Computed values

Calculations on TaMgO3 (No. 119) with r2SCAN yield a cell volume per atom of 11.7 Å³ per atom.

With r2SCAN+U, we obtain for SrCoO5As (No. 15) (remark: not an altermagnet) a maximum spin polarization of the current over all directions of 0.00 %, a maximum altermagnetic spin splitting of 0.00 eV and an avg. altermagnetic splitting ΔE_avg of 0.000 eV.

Calculations on Ni9S8 (No. 225) with r2SCAN yield a ΔHf of -0.44 eV atom⁻¹.

Calculations on MnMo3 (No. 225) (double counting: fixed, bands: r2scan, kelvin: 600) with r2SCAN+DMFT at 600 K with a fixed double counting yield a share of the density of states projected onto magnetic ions at the poorer gap edge in dynamical mean-field theory (0 if there is no gap or a wide band sets it) of 0.00 %.

With PBEsol+DMFT at 600 K, paramagnetic, we obtain for NiLiN (No. 26) (double counting: following, bands: pbesol, kelvin: 600) a DMFT spectral gap in the paramagnetic state of 0.0 eV, a DMFT mass enhancement 1/Z of 1.30, a Sommerfeld parameter γ per f.u. in dynamical mean-field theory (DMFT) of 4.7 mJ/(mol K²), a max. long-lived local moment mz (DMFT, PM phase) of 0.11 μ_B and a largest DMFT instantaneous on-site magnetic moment (z component) of 1.10 μ_B.

With r2SCAN+U+rVV10, we obtain for FeRhO6S (No. 5) a crystallographic density Dx of 4.29 g/cm³ and an energy relative to the most stable decomposition products of 144 meV/atom.

Calculations on Al2ZnSrS5 (No. 19) with r2SCAN yield a crystallographic density Dx of 2.97 g/cm³, an energy relative to the most stable decomposition products of 103 meV/atom and a cohesive energy per atom of 4.24 eV atom⁻¹.

Calculations on Al2GeS (No. 122) with HSE06 yield a calculated minimum direct energy gap of 2.12 eV and a calculated band-gap energy (incl. SOC) of 1.74 eV.

With r2SCAN, we obtain for the Ta3Fe7O18 (10-13) surface (No. 149) (remark: may be polar) a γ_surf of 1.04 J/m2.

Calculations on Sn2Sr5Ge (No. 140) with r2SCAN yield a ΔHf of -0.68 eV atom⁻¹.

Calculations on NiMgLa2O5 (No. 62) with r2SCAN+U yield a crystallographic density Dx of 5.99 g/cm³ and an energy relative to the most stable decomposition products of 71 meV/atom.

Calculations on VO (C2/m) (no spin) with r2SCAN yield a cell volume per atom of 9.6 Å³ per atom. In experiments on VO (Fm-3m), the volume is 8.57 Å³/atom (diffraction).

With r2SCAN, we obtain for ordered Ba0.5Sr0.5Br2 (No. 11) a cell volume per atom of 32.8 Å³ per atom.

Calculations on Bi4InCuBa4 (No. 6) with r2SCAN yield a ΔHf of -0.88 eV atom⁻¹.

With r2SCAN, we obtain for WTaLiN4 (No. 31) a crystallographic density Dx of 7.83 g/cm³ and a cohesive energy per atom of 6.07 eV atom⁻¹.

With r2SCAN+U, we obtain for W3O8 (No. 2) (remark: the magnetic order is undecided) a maximum atomic magnetic moment μ_max of 0.83 μ_B and a saturation magnetic polarisation Js of 0.00 T.